First-principles data

With r2SCAN meta-GGA, we obtain for ZnBiBa$_2$O$_6$ (space group Fm$\bar{3}$m, no. 225) a volume of 14.3 Å³/atom.
Calculations on Nb$_4$HfC$_4$N (space group I4/mmm, no. 139) with r2SCAN meta-GGA yield a volume of 11.4 Å³/atom.
Calculations on CaPtSn2O6 (space group Cmmm) with r2SCAN meta-GGA yield a volume of 12.7 Å³/atom.
Calculations on WCaO$_4$ (space group Cmcm, no. 63) with r2SCAN0 yield a volume of 14.7 Å³/atom. As measured, WCaO4 (I41/a) has a volume of 13.03 Å³/atom (diffraction).
With r2SCAN+rVV10, we obtain for rutile-type TaO$_2$ a volume of 11.6 Å³/atom. When TaO2 (I41/a) is measured, the volume is 11.31 Å³/atom (diffraction).
Calculations on Tm$_2$O$_3$ (space group R$\bar{3}$c, no. 167) with HSE06 hybrid DFT yield a volume of 13.7 Å³/atom. In the lab, Tm2O3 (Ia-3) shows a volume of 14.43 Å³/atom (diffraction).
Calculations on Na$_2$S$_3$ (space group Cm, no. 8) with r2SCAN+rVV10 yield a volume of 21.9 Å³/atom.
Calculations on RuNOF$_3$ (space group Aea2, no. 41) with optB86b-vdW yield a volume of 13.6 Å³/atom.
With r2SCAN+rVV10, we obtain for Zr$_2$OS$_3$ (space group P2$_1$/m, no. 11) a volume of 20.4 Å³/atom.
Calculations on Gd$_2$O$_3$ (space group R$\bar{3}$c, no. 167) with r2SCAN meta-GGA yield a volume of 15.3 Å³/atom. When Gd2O3 (Ia-3) is measured, the volume is 15.70 Å³/atom (diffraction).
With r2SCAN meta-GGA, we obtain for SrLaZrTaO4N2 (space group P21) a volume of 13.6 Å³/atom.
Calculations on Sr4Ta3VO12 (space group C2/m) with r2SCAN meta-GGA yield a volume of 12.9 Å³/atom.
With r2SCAN meta-GGA, we obtain for TlGe$_2$PTe$_4$ (space group Cmmm, no. 65) a volume of 27.8 Å³/atom.
Calculations on W$_2$HgSmO$_8$ (space group P$\bar{1}$, no. 2) with r2SCAN+rVV10 yield a volume of 15.0 Å³/atom.
Calculations on delafossite NbCuN$_2$ with r2SCAN meta-GGA yield a volume of 12.4 Å³/atom.
With r2SCAN meta-GGA, we obtain for Rb$_2$Se$_2$O$_7$ (space group C2/c, no. 15) a volume of 18.2 Å³/atom.
Calculations on PdFe$_3$ (space group Fm$\bar{3}$m, no. 225) with r2SCAN meta-GGA yield a volume of 12.9 Å³/atom. Experimentally, PdFe3 (Pm-3m) has a volume of 13.91 Å³/atom (diffraction).
Calculations on TiNb4BeZn2 (space group I4/mcm) with DFT (PBEsol) yield a volume of 15.3 Å³/atom.
With r2SCAN+rVV10, we obtain for U$_3$BaK$_4$O$_{12}$ (space group Fmm2, no. 42) a volume of 18.3 Å³/atom. As measured, U3BaK4O12 (Im-3m) has a volume of 16.59 Å³/atom (diffraction).
Calculations on InHgAc (space group P6$_3$mc, no. 186) with r2SCAN+rVV10 yield a volume of 29.6 Å³/atom.
With r2SCAN meta-GGA, we obtain for Co$_2$Ba$_5$N$_4$ (space group P4/ncc, no. 130) a volume of 24.5 Å³/atom.
With r2SCAN+rVV10, we obtain for In$_4$Te$_2$S (space group Pnnm, no. 58) a volume of 30.2 Å³/atom.
Calculations on Si7P8 (space group C2/m) with HSE06 hybrid DFT yield a volume of 31.1 Å³/atom.
With HSE06 hybrid DFT, we obtain for Rb3As4OCl6F7 (space group P1) a volume of 27.7 Å³/atom.
Calculations on MgGa2SiAs4 (space group Pmn21) with r2SCAN+rVV10 yield a volume of 22.9 Å³/atom.
With r2SCAN meta-GGA, we obtain for Sn₄AlCsGe (space group Fdd2) a volume of 33.1 Å³/atom.
Calculations on Pb3GeO4 (space group I-43m) with r2SCAN meta-GGA yield a volume of 17.7 Å³/atom.
Calculations on Hf2ON2 (space group P1) with r2SCAN+rVV10 yield a volume of 12.6 Å³/atom.
Calculations on Sr$_2$Cs$_2$SbAsO$_6$ (space group P$\bar{3}$, no. 147) with r2SCAN meta-GGA yield a volume of 21.6 Å³/atom.
Calculations on Mg$_8$GeSb (space group Pmmm, no. 47) with vdW-DF-cx yield a volume of 23.9 Å³/atom.
Calculations on Zr$_8$Pb$_3$Ca$_5$O$_{24}$ (space group R3, no. 146) with r2SCAN meta-GGA yield a volume of 13.7 Å³/atom.
Calculations on VF2 (space group Pa-3) with r2SCAN meta-GGA yield a volume of 11.2 Å³/atom. Experiment gives VF2 (P42/mnm) a volume of 12.44 Å³/atom (diffraction).